Q: What does r²SCAN give for Mn2Bi3Sb3O14 (space group R-3m)?
A: The maximum spin magnetic moment on a single atom is 4.550 μ_B.

Q: What does GGA-PBE give for TiNi2Al3 (space group P-3m1)?
A: The a-axis lattice constant is 2.786 Å, the c lattice constant is 12.51 Å, the calculated density is 4.863 g/cm³ and the average nearest-neighbor distance is 2.558 Å.

Q: What does WC give for an atomically thin sheet of indium monoselenide (InSe) (ε_biax = -2% in plane)?
A: The theoretical electronic band gap is 1.68 eV.

Task: estimate the GGA-PBE result for copper (Cu).
Answer: average volume per atom 12.2 Å3/atom
As measured, Cu (Fm-3m) has a volume of 11.50 Å³/atom (diffraction).

Task: estimate the GGA-PBEsol result for silicon diselenide (SiSe2) (space group C2) (biaxial ε_∥ = +1%, (001) plane).
Answer: conduction-band effective mass 0.48 m_e

Q: What does PET-OMat-S (machine-learned potential) give for PtRuNi2Si4 (space group Pm)?
A: The bulk elastic modulus is 181 GPa.

Q: What does GGA-PBEsol give for ScGa3N4 (space group Pm-3m) (+1.5% biaxial strain in the (110) plane) (remark: doubtful)?
A: The wavenumber of the lowest-lying optical phonon at the Brillouin zone centre (negative if imaginary) is 61.38 cm⁻¹.

Q: What does GGA-PBE give for Hf2V3Si (space group P63/mmc)?
A: The total magnetic moment per atom is 0.00 Bohr magnetons per atom.

Task: estimate the r²SCAN result for Li2CuW2O8 (space group P-1) (remark: doubtful).
Answer: m_h* (harmonic average over directions) 1.906 m_e

Q: What does PET-OMAD-S (machine-learned potential) give for ordered Al0.5In0.5N (space group P4/nmm)?
A: The bulk elastic modulus is 193 GPa.

Q: What does HSE03 give for cuprite-type silver oxide (space group Pn-3m)?
A: The theoretical smallest direct gap is 1.056 eV.
Experimentally, Ag2O (Pn-3m) has a band gap of 1.2 eV (300 K).

Task: estimate the PET-MAD-S 1.6 (machine-learned potential) result for ordered Mg2Si0.5Ge0.5 (space group R-3m) (biaxial ε_∥ = +0.8%, (0001) plane) (remark: without LO-TO splitting).
Answer: highest optical phonon frequency at Γ 295 cm⁻¹

Task: estimate the PW91 result for an atomically thin sheet of MgZnPI (uniaxially strained in-plane by +1%, normal to a shortest lattice vector) (remark: doubtful).
Answer: E_vac − E_VBM 3.15 eV

Q: What does GGA-PBEsol give for GaAl2As3 (space group P3m1) (lattice parameters set to GaAl2P3 values)?
A: The isotropic shear modulus μ (Hill approximation) is 40.13 GPa, the polycrystalline Young's modulus (Hill) is 107.8 GPa, the stiffness matrix element C11 is 178.6 GPa, the stiffness matrix element C12 is 88.04 GPa and the stiffness matrix element C13 is 78.06 GPa.

Task: estimate the PET-OMAD-S (machine-learned potential) result for HfZr2CN2 (space group P3m1) (+2.4% [0001] uniaxial strain).
Answer: E_strain 6.059 meV/atom and uniaxial stress (tension positive) 6.944 GPa

Task: estimate the PBE+D3 result for ordered Sr0.5Ca0.5SnO3 (space group Fm-3m) (7.5 GPa).
Answer: average volume per atom 13.1 Å3/atom